1. Cu4Zn2Si2Se5S3 (P1), +2.25% shear strain between [001] and [100]: r²SCAN average nearest-neighbor distance 2.250 Å, shortest bond length from Cu to its first coordination sphere 2.256 Å, longest Cu–neighbour distance in the first coordination sphere 2.446 Å
2. Co7Cu intermetallic (No. 225): LDA magnetization M 1.35 μB/atom
3. Ge4S5O3 (No. 1): LDA ΔH_mix relative to GeO2 (P41212) and GeS2 (P41212) 61.46 meV atom⁻¹
4. Cs5RbCl2Br4 (No. 12): HSE12 (remark: doubtful) hole effective mass (harmonic mean over directions) 1.800 m_e
5. Ti5Ir intermetallic (No. 123): r²SCAN mass per unit volume 7.299 g/cm^3, average nearest-neighbor distance 2.752 Å, lattice parameter a 3.039 Å, unit cell dimension c 10.63 Å, avg. NN distance at the Ir site (8 neighbors) 2.675 Å
6. CaTi2O4 (Cmcm): r²SCAN mean atomic volume 10.7 Å³ per atom [observed: volume = 10.87 Å³/atom (diffraction)]
7. Be2SiCN4 (I212121): r²SCAN mass per unit volume 3.170 g/cm^3, average nearest-neighbor distance 1.579 Å, lattice parameter a 5.458 Å, unit-cell parameter b 6.504 Å, unit cell dimension c 6.736 Å, mean bond length at the C site for 2-fold coordination 1.511 Å
8. tetragonal TaNi3, under biaxial strain of +1.2% in the (100) plane: GGA-PBEsol lowest Γ-point phonon frequency excluding acoustic modes (imaginary reported as negative) 159.6 1/cm
9. Ca2RhCuGa intermetallic (No. 44), under 1.5 GPa: GGA-PBEsol (remark: without LO-TO splitting) top zone-centre optical mode 240 1/cm
10. ZrAuZn2 intermetallic (No. 123): PET-OMAD-S (machine-learned potential) bulk modulus B 112 GPa
11. niobium cobalt nickel silicide (Nb2Co3NiSi4) (No. 21): rMS-RPBEl electronic DOS in a window of about ±0.4 eV centered on the Fermi energy 0.526 states/eV per atom, degree of spin polarisation around E_F 6.15 %, highest spin magnetic moment among all atomic sites 0.261 μB, ΔH_mix relative to NbNi2Si2 (I4/mmm) and NbCo2Si2 (I4/mmm) 7.756 meV atom⁻¹
12. InAlBAs3 (No. 8): r²SCAN (remark: without LO-TO splitting) top zone-centre optical mode 596 1/cm
13. lithium silver telluride (LiAgTe) (No. 67): GGA-PBEsol mean atomic volume 26.3 Å³ per atom
14. c-BN, under uniaxial strain of +2.4% in the [001] direction: HSE theoretical minimum direct band gap 10.33 eV [observed: BN (hexagonal layered, P63/mmc): smallest direct gap = 6.36 eV (film, 300 K, photocurrent excitation spectroscopy)]
15. In4P3Sb (No. 25): PET-OMat-S (machine-learned potential) mean atomic volume 28.7 Å³ per atom
16. calcium ferrite-type SrIn2O4, +1.6% biaxial (001) strain at constant perpendicular cell length: GGA-PBEsol static dielectric constant ε_0 16.3 [observed: unstrained SrIn2O4 (Pnma): static permittivity = 12.3 (polycrystal, 96.5% dense, microwave dielectric measurement)]
17. InHCl (No. 139), under 6 GPa: GW (G₀W₀@r2SCAN) theoretical minimum direct band gap 3.763 eV
18. ScAuAg2 intermetallic (No. 139): PET-OMat-S (machine-learned potential) lowest Γ-point phonon frequency excluding acoustic modes (imaginary reported as negative) 87.52 1/cm
19. Mg6NiPtPd4 intermetallic (No. 139), under uniaxial strain of +1.6% in the [001] direction: GGA-PBEsol mean atomic volume 15.2 Å³ per atom
20. magnesium zinc sulfide (MgZn3S4) (No. 215), under biaxial strain of -3% in the (001) plane: OFR2 theoretical energy gap 2.54 eV [observed: Zn0.75Mg0.25S (alloy, P63mc): band gap = 3.95 eV (film, 300 K, optical transmission)]
21. yttrium scandium indium nitride (YScIn2N4) (No. 123), under biaxial strain of +2.4% in the (001) plane: HSE theoretical energy gap 0.61 eV
22. Al2CS (P-4m2): PBEsol+D3(BJ) theoretical energy gap 0.32 eV
23. Lu10PN (P2/m): PET-OMAD-S (machine-learned potential) bulk modulus B 52 GPa
24. Li3Zr3PdPt2Ga3 (No. 44): r²SCAN mean atomic volume 15.7 Å³ per atom